Simulation summary

With BLYP, we obtain for Se4SnY2 in C2/m a calculated lowest direct band-gap energy E_dir of 1.518 eV.

Calculations on AgF6KZr in P312 (under 5 GPa pressure) with WC yield a calculated lowest direct band-gap energy E_dir of 3.243 eV.

With HSE06, we obtain for MoO8V2 in Cmm2 a calculated lowest direct band-gap energy E_dir of 2.663 eV.

With PBEsol, we obtain for CdN6 in C2 (+1.2% uniaxial strain along [100]) a calculated lowest direct band-gap energy E_dir of 2.469 eV.

Calculations on HgO6Ta2 in Imm2 with HSE06 yield a calculated lowest direct band-gap energy E_dir of 3.287 eV and a hole effective mass (harmonic mean over directions) of 2.140 m_e.

With PBEsol, we obtain for BaBO3 in P1 a calculated lowest direct band-gap energy E_dir of 4.065 eV.

Calculations on AsLaSSr in R3m (+5.4% shear deformation between [11-20] and [0001]) with r2SCAN+D3(BJ)-ATM yield a calculated lowest direct band-gap energy E_dir of 1.266 eV.

With B3PW91, we obtain for CdInAsS in R3m (+0.75% uniaxial strain along [0001]) a calculated lowest direct band-gap energy E_dir of 1.025 eV.

Calculations on CGa2S in I-42d (same cell size and shape as Al2CS) with DD-r2SCANH yield a calculated lowest direct band-gap energy E_dir of 2.743 eV.

With PBEsol, we obtain for CdGa4P4Se in R3m (uniaxially strained by +1% along [0001], zero transverse strain) a calculated lowest direct band-gap energy E_dir of 1.101 eV.

Calculations on Ge4S3Se2Sr in Immm with HSE06 yield a calculated lowest direct band-gap energy E_dir of 1.036 eV.

Calculations on BaLi2Sb2Sr in P-3m1 (same cell size and shape as Li2BaCaSb2) with HSE06 yield a calculated lowest direct band-gap energy E_dir of 1.312 eV.

With LDA, we obtain for OPb in Pnma (under 1 GPa pressure) a calculated lowest direct band-gap energy E_dir of 1.687 eV. In experiments on OPb (P4/nmm) at ambient pressure, the smallest direct gap is 2.84 eV (300 K, optical absorption).

Calculations on Ag2CdSe4Si in I-42m with HSE06 yield a calculated lowest direct band-gap energy E_dir of 1.429 eV and a hole effective mass (harmonic mean over directions) of 0.730 m_e.

Calculations on Br2Cl4HfK2 in I4/m with HSE06 yield a calculated lowest direct band-gap energy E_dir of 5.049 eV.

With r2SCAN, we obtain for SrZrN2 in R-3m (+3.6% biaxial strain in the (0001) plane) a calculated lowest direct band-gap energy E_dir of 1.113 eV.

Calculations on AsLiRhSc in F-43m (same cell size and shape as LiScRhSb) with HSE06 yield a calculated lowest direct band-gap energy E_dir of 0.206 eV.

With PBEsol, we obtain for HfO8Sn3 in P-4m2 (-1.5% strain applied along the [001] axis) a calculated lowest direct band-gap energy E_dir of 2.452 eV.

Calculations on GaAlN2 in Pmmn (at 2 GPa) with LDA yield a calculated lowest direct band-gap energy E_dir of 2.368 eV.

With HSE06, we obtain for rhombohedral Al4C3 (+0.75% biaxial strain parallel to (11-20)) a calculated lowest direct band-gap energy E_dir of 2.888 eV.

With HSE12s, we obtain for BiCd3I3 in Pm a calculated lowest direct band-gap energy E_dir of 0.768 eV and a hole effective mass (harmonic mean over directions) of 0.162 m_e.

With HISS, we obtain for InLaSe2 in Pmn2_1 a calculated lowest direct band-gap energy E_dir of 1.937 eV, a hole effective mass (harmonic mean over directions) of 0.289 m_e, a G_VRH of 32.59 GPa, a Hill Young's modulus EH of 81.52 GPa, a VRH Poisson's ratio of 0.251 and a longitudinal sound velocity vl (polycrystalline) of 3.919 km/s.

With MN12-SX, we obtain for O3Te in R-3c (+1.2% biaxial strain parallel to (0001)) a calculated lowest direct band-gap energy E_dir of 3.180 eV.

With ωB97X, we obtain for magnesite (MgCO3) in R-3c (-1.5% uniaxial strain along [1-100]) a calculated lowest direct band-gap energy E_dir of 13.04 eV.

With AM05, we obtain for ordered PbS0.2Se0.8 in C2/m a calculated lowest direct band-gap energy E_dir of 0.262 eV.

Calculations on BeOsSn in I4mm with HSE06 yield a calculated lowest direct band-gap energy E_dir of 1.593 eV.

With GW (G₀W₀@r2SCAN), we obtain for MgS2Se2Zn3 in R3m (+1% strain applied along the [0001] axis) a calculated lowest direct band-gap energy E_dir of 2.872 eV.

With HSE06, we obtain for Ca4AsPO in I4mm a calculated lowest direct band-gap energy E_dir of 2.256 eV and a hole effective mass (harmonic mean over directions) of 0.388 m_e.

With DD-PBE0, we obtain for CsHIRb3Te in Imm2 (+3% shear deformation between [100] and [010]) a calculated lowest direct band-gap energy E_dir of 3.899 eV.

With HSE06, we obtain for Al2Bi2O7Sr in R32 a calculated lowest direct band-gap energy E_dir of 4.680 eV.

Calculations on paratellurite (O2Te) with PBEsol yield a calculated lowest direct band-gap energy E_dir of 2.964 eV. Experimentally, O2Te (P41212) has a smallest direct gap of 3.79 eV (alpha-O2Te (paratellurite), powder, diffuse reflectance spectroscopy).

With LDA, we obtain for Ag2ZnO4 in I41/a (on the lattice of Ag2CdO4) a calculated lowest direct band-gap energy E_dir of 0.922 eV.